Simulation summary

In3GaPAs3 in Pmm2, -3% biaxial strain in the (001) plane, other dimensions held; GGA-PBEsol (remark: doubtful: the gap is so narrow that the bands may be inverted); mean electron effective mass 0.02 electron masses
tetragonal AgFeVF6 in No. 102; PBE+U; net magnetic moment 0.7 μB per atom
orthorhombic WMoTe4 in No. 59, +1.5% [001] uniaxial strain; HSE06@PBE; theoretical band gap 1.2 eV
tetragonal HgAlGaSe4 in No. 82; PBEsol+D3; theoretical band gap 1.4 eV
rhombohedral GaAl4PAs4 in No. 160; PET-OMat-S+D3(BJ) (machine-learned potential); volume 22 Å³ per atom
rhombohedral InGaN2 in No. 166; MACE-MPA-0 (machine-learned potential); elastic constant C44 93.12 GPa; Poisson's ratio (Hill average) 0.287; longitudinal speed of sound in a polycrystal 6.268 km/s; transverse speed of sound in a polycrystal 3.425 km/s; elastic Debye temperature 506.7 K
hexagonal MnTe in No. 194; GGA-PBEsol; volume 21 Å³ per atom [observed: volume 24.89 Å³/atom (diffraction)]
K2SrH2I2 in P4/mmm, at 4 GPa; PET-OMAD-S+D3(BJ) (machine-learned potential); volume 27 Å³ per atom
tetragonal AlNbO4 in No. 115, at the lattice parameters of GaNbO4; HSE; theoretical smallest direct gap 3.571 eV
CoNiCu2 in R-3m; EAM (force field); volume 11 Å³ per atom
demicheleite-(I) (BiSI) in No. 62; PBEsol+D3; volume 29 Å³ per atom [observed: volume 29.62 Å³/atom (diffraction)]
orthorhombic InSbS4 in No. 65, at 2 gigapascals; GGA-PBEsol; lattice constant a 8.251 Å; lattice constant b 8.613 Å; lattice constant c 3.832 Å; density 4.449 g/cm³; mean distance to the nearest neighbour 2.513 Å; shortest distance from S to its first shell of neighbours 2.503 Å
orthorhombic KSn3P3 in No. 62, -1.2% [010] uniaxial strain; GGA-PBE; hole mass (harmonic mean over directions) 0.672 m_e; uniaxial stress, positive in tension -0.769 GPa
ReSeTe in P-6m2; PBE+D3(BJ); volume 22 Å³ per atom
orthorhombic CaZn3O4 in No. 38, biaxially strained by -1% in the (010) plane; GGA-PBEsol; theoretical smallest direct gap 1.256 eV
orthorhombic PdNi2C2 in No. 63; GGA-PBE; volume 11 Å³ per atom
orthorhombic YScIn2N4 in No. 69, +3% [010] uniaxial strain; DFT-LDA; hole mass (harmonic mean over directions) 0.471 m_e
trigonal Ga4PAs3 in No. 156; GGA-PBE; hole mass (harmonic mean over directions) 0.086 m_e
Zn2HfSnO6 in R3, +0.8% biaxial strain in the (11-20) plane; GGA-PBE; energy relative to the unstrained cell 1.272 meV/atom; mean in-plane stress, positive in tension 2.079 GPa
monoclinic InGaAl2Sb4 in No. 8; GGA-PBE; volume 32 Å³ per atom
ErS in Fm-3m; GGA-PBEsol (remark: not the ground state); density of states within about 0.2 eV of the Fermi level 7.492 states/eV per atom; mean Fermi velocity 0.311 10⁵ m/s; spin polarisation near the Fermi level -97.56 %; largest spin moment on one atom 2.302 μB
hexagonal HfN in No. 194; r²SCAN (remark: doubtful); mean Fermi velocity 7.008 10⁵ m/s
trigonal MgZn2O3 in No. 156, P3m1 ordering, 17% unlike pairs; GGA-PBE; energy relative to the P63mc order 2.150 meV/atom
rhombohedral AuScSTe in No. 160; MACE-MPA-0 (machine-learned potential); volume 30 Å³ per atom